Simulation summary

Within PET-OMat-S (machine-learned potential), FePdOSe (Pm) (remark: doubtful) is found to have a cell volume per atom of 16.1 Å^3/atom. Within rev-vdW-DF2, ordered Sn0.5Ge0.5Se0.25Te0.75 (Pm) (+1% biaxial strain in the (001) plane) is found to have a cell volume per atom of 29.6 Å^3/atom. HfRhGe (P-62m) (at 2 GPa) was studied in PET-OMat-S (machine-learned potential), where its cell volume per atom equals 16.4 Å^3/atom. TiCu (Amm2) (-1% uniaxial strain along [100]) was studied in PBE, where its cell volume per atom equals 14.6 Å^3/atom. In the lab, unstrained TiCu (P4/mmm) shows a volume of 14.08 Å³/atom (diffraction). Within LDA, Y2CdSe4 (P3m1) is found to have a cell volume per atom of 31.6 Å^3/atom. Within MACE-MPA-0 (machine-learned potential), Ba2FeMoSe6 (I4/m) (at 1.5 GPa) is found to have a cell volume per atom of 25.2 Å^3/atom. Within PBE, InN is found to have a cell volume per atom of 16.1 Å^3/atom. Experimentally, it has a volume of 15.39 Å³/atom (diffraction). Within r2SCAN, TaNbVC2 (R3m) (+2.25% uniaxial strain along [0001]) is found to have a cell volume per atom of 12.1 Å^3/atom.